Calculated properties

Hf3Sn [Pm-3m], on the lattice of Ti3Sn by HSE06 => D(E) averaged from about 0.2 eV below to about 0.2 eV above E_F 0.724 states/eV per atom, average electron speed at the Fermi level 3.619 10⁵ m/s
Mo2RuTi2 [I4/mmm] by r2SCAN => D(E) averaged from about 0.2 eV below to about 0.2 eV above E_F 0.469 states/eV per atom
ordered SbSI0.75Cl0.25 [Cm], on the lattice of Sb4Se4I3Cl by HSE06+D3(BJ) => theoretical minimum direct band gap 1.746 eV
AuBr3IKRb [Pm] by r2SCAN => D(E) averaged from about 0.2 eV below to about 0.2 eV above E_F 0.402 states/eV per atom
Cu2GeNi3 [Cmmm] by HSEsol => lowest zone-centre optic mode frequency (negative when imaginary) 129.1 cm-1
Br4K2Te [I4/mmm] by BEEF-vdW => formation energy per atom -1.31 eV/atom
silver phosphate [P-3m1], -0.5% uniaxial strain along [11-20] by HSE06 (remark: without LO-TO splitting) => highest-frequency Γ mode without LO–TO splitting 1029 cm-1
BaGa3In [I-4m2], +1% biaxial strain in the (001) plane by PBEsol => lowest zone-centre optic mode frequency (negative when imaginary) 50.92 cm-1
Ag3AuSe2 [R32] by DD-RSH-CAM => theoretical minimum direct band gap 2.109 eV [experiment: Ag3AuSe2 (I4132): band gap = 0.9 eV (powder, diffuse reflectance)]
MgNiO2 [Pmmm], -1.5% uniaxial strain along [001] by AM05 => largest on-site spin moment 1.169 Bohr magnetons, E(ε) − E(0) 2.251 meV per atom, uniaxial tensile stress (negative in compression) -5.106 GPa
ordered Mg0.25Zn0.25Hg0.5S [I-42m], on the lattice of MgCdHg2S4 by HSE06 (remark: without LO-TO splitting) => highest-frequency Γ mode without LO–TO splitting 291 cm-1
C2F6O6SSeZn [R3] by rVV10 => volume 13.6 Å^3/atom
α-rhombohedral boron by r2SCAN (remark: without LO-TO splitting) => highest-frequency Γ mode without LO–TO splitting 1191 cm-1
CaGaOP [P3m1] by GW (G0W0 from r2SCAN) => theoretical minimum direct band gap 3.562 eV
InGeTe2 [R-3m], -1% uniaxial strain along [1-100] by vdW-DF3-opt1 => D(E) averaged from about 0.2 eV below to about 0.2 eV above E_F 0.426 states/eV per atom, average electron speed at the Fermi level 7.280 10⁵ m/s
BiK3O9Ta2 [P-3m1] by SCAN+rVV10 => volume 13.1 Å^3/atom
Co3MgNiSc [R3m] by r2SCAN => mass density 6.325 g/cm^3, mean NN distance 2.522 Å, lattice parameter a 4.746 Å, c-axis lattice parameter 12.30 Å, mean Ni–neighbor distance (6 nearest neighbors) 2.466 Å, mean Co–neighbor distance (6 nearest neighbors) 2.404 Å
Al2Mo2Ti [P4/mbm] by HSE06 => theoretical E_g 0.00 eV
In2RuZr6 [P-62m] by PBEsol => bulk modulus B_0 110 GPa
BGa2P3 [P3m1] by PBEsol => volume 17.1 Å^3/atom
HfPt2Se8Sn [P2/m] by r2SCAN+rVV10 (remark: doubtful: it includes the strain energy of another functional's geometry) => formation energy per atom -0.69 eV/atom
Zr3Pd4BiAs3 [I222] by PET-OMAD-S (machine-learned potential) => G_H 34.50 GPa, Young's modulus E in the Hill approximation 93.45 GPa, highest Γ-point phonon frequency of the simulation cell 241.5 cm-1, mixing energy relative to Zr3Pd4As4 and Zr3Pd4Bi4 in the I-42m structure 21.74 meV per atom, Voigt-Reuss-Hill Poisson ratio ν_VRH 0.354, polycrystalline longitudinal sound velocity 4.326 km s⁻¹
Ba2CrO6Sb [Fm-3m], +1.5% biaxial strain in the (111) plane, other dimensions held by PET-OMat-S (machine-learned potential) => lowest zone-centre optic mode frequency (negative when imaginary) 110.3 cm-1
B35 iron germanide, -3% biaxial strain in the (10-10) plane by LAK => net magnetization 1.12 Bohr magnetons per atom [experiment: unstrained FeGe (B20, P213): saturation moment per atom = 0.5 μB (bulk, field-saturated helimagnet)]